PBEsol predicts that Na3Ca3AsSb2 (space group P-62m) has a B0 of 36 GPa.
PBEsol predicts that HfAl2Mn3 (space group P4/mmm) (remark: doubtful: it relaxed to a cell whose proportions differ from the given one's by over 8%) has a volume per atom of 13.5 Å3/atom.
SCAN predicts that Si3C (space group P3m1) (10 GPa) has a near-Fermi-level density of states (DOS, window half-width ≈ 0.2 eV) of 0.215 states/eV per atom and a mean magnitude of the group velocity on the Fermi surface of 5.766 10⁵ m/s.
HSE06 gives RbCu3TeSe (space group P3m1) a volume per atom of 31.3 Å3/atom.
PET-OMAD-S (machine-learned potential) predicts that InF3 (space group R-3c) has a B0 of 18 GPa.
MACE-MPA-0 (machine-learned potential) predicts that NiSiO3 (space group R-3) (-1.5% strain applied along the [0001] axis) has a lowest Γ-point phonon frequency excluding acoustic modes (imaginary reported as negative) of 166.2 cm-1.
MS1 predicts that BaNa2La (space group P4/mmm) has a volume per atom of 43.4 Å3/atom.
Experiment gives unstrained GaN (hexagonal, P63mc) a hole mobility of 10 cm²/(V s) (300 K). Experiment gives unstrained GaN (wurtzite, P63mc) an electron mobility of 1000 cm²/(V s). PBEsol on HSE06 bands + SOC gives GaN (+1.2% strain applied along the [1-100] axis) an electron mobility (directional average, 300 K) of 1793 cm²/(V s), an electron mobility μe in the loading direction at room temperature of 1857 cm²/(V s), a mean transverse electron mobility (⊥ to the loading axis, 300 K) of 1760 cm²/(V s), a hole mobility μh at room temperature (averaged over directions) of 87.77 cm²/(V s), a 300 K mobility of holes in the loading direction of 48.98 cm²/(V s) and an average hole mobility perpendicular to the stress at room temperature of 107.2 cm²/(V s).
HSE06+D3(BJ) predicts that Sb4S5 (space group P2_1) (3 GPa) has a calculated lowest direct band-gap energy E_dir of 1.717 eV.
AM05 gives ordered CaS0.5Te0.5 (space group R3m) a volume per atom of 27.1 Å3/atom.
HSE06 predicts that Ti2NbAl2 (space group Amm2) has a near-Fermi-level density of states (DOS, window half-width ≈ 0.2 eV) of 0.584 states/eV per atom.
r²SCAN+D3(BJ) gives InGa5Te3Se3 (space group Cm) (+1% strain applied along the [010] axis) a maximum distance from In to its first-shell neighbors of 2.821 Å and a mean lateral strain ε_lat of -0.315 %.
PBEsol gives BaC2 (space group C2/c) an ε∞ (isotropic average) of 3.755 and a n∞ (orientational average) of 1.938.
HSE06 gives Co2VSi2 (space group I4/mmm) a ΔHf of -0.16 eV per atom.
rVV10 predicts that GaBr2 (space group C2/m) has a volume per atom of 32.0 Å3/atom.
LMBJ gives BaAs2P (space group C2/m) an orientationally averaged effective hole mass (harmonic average) of 0.664 m_0.
PET-OMAD-S (machine-learned potential) gives LaSc2Al3N6 (space group P3m1) an elastic modulus C44 of 100.7 GPa, a νH of 0.262, an aggregate compressional wave velocity VP of 8.207 km s⁻¹, a transverse sound velocity vt of the polycrystalline aggregate of 4.661 km s⁻¹ and a ΘD (elastic) of 703.0 K.
When HfGeO4 (I41/a) is measured, the volume is 10.34 Å³/atom (diffraction). PBEsol predicts that HfGeO4 (space group Pmmm) has a volume per atom of 11.0 Å3/atom.
PBEsol predicts that BaSrCa2O2Se2 (space group P3m1) has a calculated band gap of 2.62 eV.
PBEsol predicts that RbTaSCl4 (space group C2) (-1% biaxial strain parallel to (010)) has a static εr of 7.7.
HSE06 gives rutile GeO2 (space group P42/mnm) (+6.75% shear strain between [001] and [110]) a lowest Γ-point phonon frequency excluding acoustic modes (imaginary reported as negative) of 169.8 cm-1.
PET-OMat-S (machine-learned potential) predicts that Zn3Au4Sn (space group Im-3m) (remark: doubtful: the cell is unstable against strain in DFT) has a G_VRH of 6.33 GPa, an E_VRH of 18.53 GPa, an elastic modulus C11 of 89.27 GPa, an elastic modulus C12 of 84.91 GPa, an elastic modulus C44 of 12.45 GPa and a νH of 0.464.
LC-ωPBE predicts that Au2ZnSiSe4 (space group I-4) has a calculated band gap of 5.63 eV.
HSE06 gives La2TaNb3Ir4 (space group C222) a lowest Γ-point phonon frequency excluding acoustic modes (imaginary reported as negative) of 81.65 cm-1.